Simulation summary

DFT-PBEsol gives Ga5Ir2Ba (Immm) an atomic volume of 19 Å3/atom. DFT-r2SCAN gives HfSiSe (P4/nmm) a frequency of the lowest Γ-point optical mode (negative values denote imaginary frequencies) of 93.69 cm⁻¹. SOGGA11 predicts that CrMn2ZnO6 (R3) has a net magnetization of 0.4 μ_B/atom. DFT-PBEsol predicts that RuTa8 (I4/mmm) (+3% biaxial strain in the (100) plane) has a density of states within about 0.2 eV of the Fermi energy of 0.982 states/eV per atom, an E_strain of 27.63 meV/atom and an average in-plane normal stress (+ tensile, − compressive) of 8.548 GPa. DFT-HSE06 gives Au6PdCoMn (Cm) (remark: doubtful: the cells may be in different spin or electronic states, so their differences needn't come from the stated change) a density of states within about 0.2 eV of the Fermi energy of 0.236 states/eV per atom and a spin polarisation near the Fermi level of -4.68 %. DFT-HSE06 predicts that NiAs-type niobium(II) sulfide has a density of states within about 0.2 eV of the Fermi energy of 0.511 states/eV per atom and a Fermi velocity averaged over the Fermi surface of 7.251 10⁵ m/s. MACE-MPA-0 (machine-learned potential) gives NiMoSb2 (P63/mmc) a K0 of 136 GPa. LAK gives NiAs-type scandium monotelluride a reflectivity R(λ = 589 nm) of 14.80 %, a refractive index n (λ = 589 nm) of 1.688, an extinction coefficient at 589 nm of 0.837, a refractive index n (λ = 193 nm) of 1.836 and an extinction coefficient at 193 nm of 2.382. PBEsol+DMFT predicts that MoPtO4 (P-1) has a maximum dynamically screened moment of a d shell in the paramagnetic state of 0.274 Bohr magnetons, a max. d-shell μ_inst of 1.627 Bohr magnetons and a quasiparticle mass enhancement factor m*/mb of 1.262. DFT-r2SCAN predicts that SiSn (I-4m2) has a formation energy of 0.5 eV per atom. DFT-PBEsol predicts that AlSc4AgSe8 (P-42m) has a harmonic average of the effective mass of holes over crystal directions of 0.981 m_e, a polycrystalline shear modulus in the Voigt-Reuss-Hill approximation of 4.16 GPa, an E_Hill of 11.79 GPa, an elastic stiffness coefficient c11 of 31.30 GPa and an elastic stiffness coefficient c12 of 20.72 GPa. MS0 gives GaCo5 (Cmmm) (spins ferromagnetic) a density of states within about 0.4 eV of the Fermi energy of 0.610 states/eV per atom, a spin polarisation near the Fermi level of -11.52 % and a highest spin magnetic moment among all atomic sites of 1.561 Bohr magnetons. DFT-r2SCAN predicts that Au3Y4Sb (I4/mmm) (remark: without LO-TO splitting) has a highest phonon wavenumber at q = 0 (without LO–TO splitting) of 170 cm⁻¹. DFT-PBEsol gives RuVCoGa (F-43m) (on the lattice of RuFeCoGa) a net magnetization of 0.2 μ_B/atom. In experiments on unstrained RuVCoGa (alloy, Pm-3m), the saturation moment per atom is 0.21 μB (5 K, VSM magnetisation isotherm up to 40 kOe). LAK predicts that AgZr2Hf (P4/mmm) (+2% biaxial strain in the (110) plane) has a calculated band-gap energy of 0.0 eV. WC gives ZnFeSr2O6 (Fm-3m) (at 6 GPa) a calculated band-gap energy of 0.0 eV. HISS+SOC predicts that C12Cl8N4S2 (C2/m) has a calculated lowest direct band-gap energy E_dir of 1.424 eV. rev-vdW-DF2 gives Ti3S3Se2Te (P3m1) an atomic volume of 21 Å3/atom. HISS predicts that Ga3Cr (I4/mmm) (remark: not the ground state; doubtful) has an atomic volume of 16 Å3/atom. rev-vdW-DF2 gives Ba4SiGe3 (Cm) a density of states within about 0.2 eV of the Fermi energy of 0.352 states/eV per atom. DFT (LDA) predicts that TcRb2CsO4 (I-4) (remark: doubtful: it relaxed to a cell whose proportions differ from the given one's by over 8%) has a calculated band-gap energy of 1.0 eV. DFT-r2SCAN gives GaHg2NaS4 (I-42m) (+1.5% biaxial strain in the (001) plane) a conduction-band effective mass of 0.14 m_e. DFT-PBEsol gives Al2In3Sb4As (Imm2) an aggregate shear-wave velocity VS of 2.180 km s⁻¹ and a θD^el of 230.4 K. DFT-r2SCAN predicts that CoNi5S8 (F-43m) (+1.6% uniaxial strain along [110]) has a density of states within about 0.4 eV of the Fermi energy of 0.550 states/eV per atom, an E_strain of 1.633 meV/atom and a longitudinal stress in uniaxial tension (+) or compression (−) of 2.336 GPa. BEEF-vdW gives RhCrZr2 (Cmmm) a formation energy of -0.3 eV per atom. DFT-HSE06 predicts that Ru2CoSb (Fm-3m) (+3% biaxial strain in the (111) plane) has a net magnetization of 0.6 μ_B/atom. B1WC gives Ag2SiSe3 (Cc) a calculated band-gap energy of 2.0 eV. optPBE-vdW predicts that Hg2BeSTe2 (I-4m2) has a polycrystalline shear modulus in the Voigt-Reuss-Hill approximation of 16.55 GPa, an E_Hill of 44.16 GPa, an elastic stiffness coefficient c11 of 69.55 GPa, an elastic stiffness coefficient c12 of 24.38 GPa, an elastic stiffness coefficient c13 of 37.33 GPa and an elastic stiffness coefficient c33 of 63.66 GPa. DFT-HSE06 predicts that Ag2HgSiS3Te (Cm) (-2% biaxial strain in the (010) plane) has a lattice parameter a of 8.080 Å, a b-axis lattice constant of 8.225 Å, a c of 7.005 Å, a mass density of 5.734 g cm⁻³, a mean nearest-neighbour distance of 2.327 Å and a minimum first-shell coordination distance d_min of Si of 2.121 Å. EAM (force field) gives CuCo2Zr3 (P4/mmm) (+0.5% biaxial strain in the (001) plane) an E_strain of 0.242 meV/atom and an average in-plane normal stress (+ tensile, − compressive) of 0.463 GPa. r2SCAN+rVV10 predicts that TaVSSe3 (P3m1) (on the lattice of TaSnSSe3) has a density of states within about 0.2 eV of the Fermi energy of 0.671 states/eV per atom, a spin polarisation near the Fermi level of 43.04 % and a highest spin magnetic moment among all atomic sites of 1.493 Bohr magnetons. PBEsol+DMFT predicts that T′-lanthanum copper oxide (I4/mmm) has a calculated band-gap energy of 0.0 eV.